Computed values

## Mo2PtNi [I4/mmm]
r2SCAN meta-GGA results
phonon-limited basal-plane resistivity at room temperature: 21.91 uOhm cm
phonon contribution to the c-axis resistivity at room temperature: 23.09 uOhm cm
total EPC strength λ: 0.569
electron mean free path λ (300 K): 4.654 nm

## LuAl₂Si₂ [P3̄m1], biaxial ε∥ = +0.8%, (0001) plane
mBEEF results
D(E) averaged from about 0.2 eV below to about 0.2 eV above EF: 0.271 states/eV per atom
energy relative to the unstrained structure: 1.492 meV/atom
half-trace of the in-plane stress tensor (compression negative): 2.020 GPa

## TiZrIn [P6₃/mmc]
DFT (PBEsol) results
remark: without LO-TO splitting
ω_max(Γ): 236 cm^-1

## NiAuIn₄ [P4/mmm]
r2SCAN meta-GGA results
remark: doubtful: the cell and its end members may not have kept one structure
mixing enthalpy with respect to Fm3̄m AuIn₂ and Fm3̄m NiIn₂: 0.891 meV/atom

## Rb₂AgAuS₂ [P6̄m2]
mBEEF results
mean atomic volume: 27.6 Å³ per atom

## Sc2GeO5 [Cmc21], on the lattice of Sc2SiO5
DFT (PBEsol) results
remark: without LO-TO splitting
ω_max(Γ): 885 cm^-1

## AgInTe2 [R3m]
HSE06 hybrid DFT results
remark: doubtful: it includes the strain energy of another functional's geometry
enthalpy of formation: -0.35 eV/atom
measured: AgInTe2 (I-42d): formation enthalpy -123 kJ/mol

## TaW2CN2 [Cm]
r2SCAN+D3(BJ)-ATM results
enthalpy of formation: -0.65 eV/atom

## 2H beta-gallium selenide
HSE06+D3 results
theoretical bandgap: 1.95 eV
measured: band gap 2.0 eV

## YOsGe₃ [I4mm]
PET-MAD-S 1.6 (machine-learned potential) results
mean atomic volume: 19.1 Å³ per atom

## Ta₅NbS₆ [P3̄1m]
DFT (PBEsol) results
D(E) averaged from about 0.4 eV below to about 0.4 eV above EF: 0.564 states/eV per atom
highest Γ-point phonon frequency of the simulation cell: 394.2 cm^-1
mixing enthalpy with respect to P63/mmc NbS and P63/mmc TaS: -2.224 meV/atom

## Hf₆ZnAg₅ [Cmm2]
r2SCAN+rVV10 results
D(E) averaged from about 0.4 eV below to about 0.4 eV above EF: 0.450 states/eV per atom

## La₂Pd₃NiAl₂ [P3m1]
r2SCAN meta-GGA results
bulk resistivity at room temperature: 21.8 uOhm cm

## YFe₂Ge₂ [I4/mmm]
DFT (PBEsol) results
mean atomic volume: 15.5 Å³ per atom

## WVSiGe₃ [Cm]
PET-OMAD-S (machine-learned potential) results
mean atomic volume: 14.2 Å³ per atom

## distrontium cuprate [Immm], biaxial ε∥ = +1.2%, (001) plane
HSE12 results
remark: without LO-TO splitting
ω_max(Γ): 505 cm^-1